LDA gives hexagonal ordered W0.5Mo0.5S2 (P-6m2, hexagonal) an atomic volume of 17.1 A^3/atom.
MACE-MPA-0+D3(BJ) (machine-learned potential) gives a sheet of MoSTe (two layers, turned 180°, S over Te) an interlayer binding energy Eb of the two sheets of 0.294 J/m².
PBEsol gives CdAs2 (I4122) a ΔHf of -0.04 eV/atom. Measurements on it find a formation enthalpy of -23.4 kJ/mol, or -0.08084 eV/atom (emf of a molten-salt cell).
HSE06@PBE predicts that a 2D form of molybdenum selenide MoSe2 (bilayer, parallel stacking, Se over Mo) has a calculated E_gap of 1.60 eV.
r2SCAN gives orthorhombic cesium silver gold oxide Cs2AgAuO2 (Amm2, orthorhombic) (2/2 superlattice) a ΔHf of -0.91 eV/atom.
PBEsol predicts that a 2D form of GeBi2SeTe3 (bilayer, parallel stacking, Te over Se) (remark: doubtful) has a density of states within about 0.2 eV of the Fermi energy of 0.069 states/eV per atom.
PBEsol predicts that orthorhombic Li-Hf-Ta compound Li2HfTa (Pmm2, orthorhombic) has a calculated E_gap of 0.00 eV.
MACE-MPA-0 (machine-learned potential) gives hexagonal AlLiPBr (P63mc, hexagonal) an atomic volume of 26.0 A^3/atom.